Calculated properties

Q: What does SevenNet-l3i5 (machine-learned potential) give for AuAgSn2 (space group P3m1)?
A: The wavenumber of the lowest-lying optical phonon at the Brillouin zone centre (negative if imaginary) is 23.09 cm⁻¹.

Measurements on Na (Im-3m) find a volume of 37.98 Å³/atom (78 K, diffraction).
Task: estimate the PET-OMAD-S (machine-learned potential) result for elemental sodium (space group Im-3m).
Answer: average volume per atom 36.2 Å^3/atom

Q: What does PET-MAD-S 1.6 (machine-learned potential) give for PbGeMoO6 (space group P312)?
A: The arithmetic mean of the Voigt and Reuss shear moduli is 40.22 GPa, the E_Hill is 106.9 GPa, the elastic constant C11 is 229.1 GPa, the elastic constant C12 is 124.3 GPa, the elastic constant C13 is 58.12 GPa and the elastic constant C33 is 105.2 GPa.

Q: What does DFT-PBEsol give for GeTiO4 (space group P312) (-1% biaxial strain in the (0001) plane)?
A: The electron band mass is 1.78 m_e.

Q: What does MACE-MPA-0 (machine-learned potential) give for Y2GeHfO7 (space group Cm) (remark: without LO-TO splitting)?
A: The highest-frequency Γ mode without LO–TO splitting is 816 cm⁻¹.

Task: estimate the PW91 result for Ni3Au3Sn2 (space group Amm2).
Answer: DOS near E_F (about ±0.2 eV) 0.601 states/eV per atom

Q: What does DFT-PBEsol give for NbMoAs2 (space group Pmm2) (+2% biaxial strain in the (010) plane)?
A: The average volume per atom is 16.9 Å^3/atom.

Q: What does DFT-PBEsol give for Zr5Ge3 (space group P63/mcm) (+2% uniaxial strain along [0001])?
A: The DOS near E_F (about ±0.4 eV) is 0.548 states/eV per atom and the uniaxial stress (tension positive) is 4.407 GPa.

Q: What does DFT (LDA) give for MgCo2 (space group P63/mmc) (spins ferromagnetic)?
A: The DOS spin polarization near E_F is -42.69 % and the maximum site-projected spin moment is 1.192 μB.

Measurements on Zn0.8Mg0.2O (alloy, Fm-3m) find a smallest direct gap of 4.73 eV (film, abstract says band gap).
Q: What does r²SCAN+D4 give for MgZn4O5 (space group C2/m) (+1.5% uniaxial strain along [001])?
A: The theoretical direct band gap is 2.409 eV.

In experiments on unstrained PtTe (R-3m), the volume is 22.65 Å³/atom (diffraction).
Q: What does vdW-DF-cx give for PtTe (space group R-3m) (+1.5% biaxial strain in the (0001) plane)?
A: The average volume per atom is 23.3 Å^3/atom.

Q: What does DFT-PBE give for Sn3SiC4 (space group Amm2) (Ima2 order)?
A: The density is 6.051 g cm⁻³, the mean distance to the closest neighbouring atom is 2.042 Å, the lattice parameter along the a axis is 3.469 Å, the cell length b is 6.948 Å and the cell parameter along the c axis is 9.842 Å.

Q: What does DFT-r2SCAN give for CdZnTe2 (space group P-4m2) (-1.2% biaxial strain in the (110) plane)?
A: The average volume per atom is 31.5 Å^3/atom.

Q: What does DFT-PBE give for NaAuSe (space group Cmme) (on the lattice of InAuSe)?
A: The mean distance to the closest neighbouring atom is 2.636 Å and the mean distance between the sodium site and the 4 closest atoms is 3.016 Å.

Task: estimate the rev-vdW-DF2 result for Al2Sn (space group I4/mmm) (remark: doubtful: it relaxed to a cell whose proportions differ from the given one's by over 8%).
Answer: bulk modulus B 50 GPa

Q: What does DFT-PBE give for YBi2O4Cl (space group P4/mmm)?
A: The elastic constant C13 is 24.54 GPa, the elastic constant C33 is 78.88 GPa, the elastic constant C44 is 15.89 GPa, the ν_VRH is 0.286, the longitudinal sound speed in the polycrystalline material is 3.943 km/s and the S-wave velocity of the polycrystalline material is 2.160 km/s.

Q: What does PET-MAD-S 1.6 (machine-learned potential) give for BaPbW2O8 (space group I-4) (remark: without LO-TO splitting)?
A: The highest-frequency Γ mode without LO–TO splitting is 929 cm⁻¹.

Task: estimate the TPSS result for CrMoB4 (space group P-6m2) (on the lattice of WMoB4).
Answer: DOS near E_F (about ±0.4 eV) 0.400 states/eV per atom

Q: What does revTPSS give for Ti4Nb4Si5Ge3 (space group Pm) (-1.5% uniaxial strain along [100])?
A: The DOS near E_F (about ±0.4 eV) is 0.534 states/eV per atom.

In experiments on LiCl (rock salt, Fm-3m), the band gap is 9.4 eV (mostly low-temperature values).
Task: estimate the HSE06@PBE result for lithium chloride (space group I4/mmm).
Answer: theoretical VBM–CBM gap 6.96 eV

When Au (Fm-3m) is measured, the volume is 16.88 Å³/atom (293 K, diffraction).
Q: What does DFT-PBEsol give for Au (space group Fm-3m) (remark: doubtful)?
A: The average volume per atom is 17.3 Å^3/atom.

Q: What does PET-OMat-S (machine-learned potential) give for Sb2RuAlO6 (space group C2/m)?
A: The wavenumber of the lowest-lying optical phonon at the Brillouin zone centre (negative if imaginary) is -322.7 cm⁻¹.

Q: What does DFT-r2SCAN give for Fe3CoB4 (space group Pm) (-1% uniaxial strain along [001])?
A: The maximum first-shell Fe–neighbour separation r_max is 2.198 Å and the mean strain normal to the load axis is 0.281 %.

In experiments on unstrained LiTaO3 (R3c), the volume is 10.56 Å³/atom (diffraction).
Q: What does SevenNet-l3i5 (machine-learned potential) give for paraelectric lithium metatantalate (-0.75% uniaxial strain along [1-100])?
A: The average volume per atom is 11.0 Å^3/atom.